Calculated properties

Formula; Symmetry; Case; Functional; Remark; Computed band gap [eV]; observed
Zn8InGa3Mg4; P-1; -; DFT-PBEsol; -; 0.0; -
orthorhombic CoFe4Mn2Ni2Pd3; Pmm2, orthorhombic; -; DFT-PBEsol; -; 0.0; -
MgSe2; C2/m; (100) surface, 9.2 Å film; HISS+SOC; -; 0.9; -
monoclinic MoS2Te2W; P2/m, monoclinic; two-dimensional (2D) nanosheet, 2 layers thick; SCAN+rVV10; -; 1.1; -
cubic CrMo(110) surface; Pm-3m, cubic; 6.3 Å thin film; HSE12s; -; 0.0; -
α-Na2O4U(100) surface; -; 14.2 Å thin film; DFT-HSE06; -; 3.6; -
Ba2Ta2O7; C2/m; (110) surface, 12.4 Å film; DFT-HSE06; -; 5.4; -
Br6GeTlY; -; film, in (11-20) orientation,, slab thickness of about 14 Å, indexed in the ordered cell, Br atoms nearest the surface replaced with I; HISS; -; 4.1; -
MnP-type FeAs; Pnma; (001) surface, 5.9 Å film; DFT-PBEsol; not the ground state; 0.0; bulk FeAs (Pnma): band gap = 0 eV (metallic, no gap)
Cu2HgSiSSe3; Cm; (010) surface, 12.0 Å film; HISS; -; 2.0; -
CdI2-type Br2V; P-3m1, trigonal; -; HSE06+D3; not the ground state; 3.8; -
trigonal BaCu2Si2Sr(11-20) surface; P-3m1, trigonal; 8.2 Å thin film; DFT-HSE06; -; 0.0; -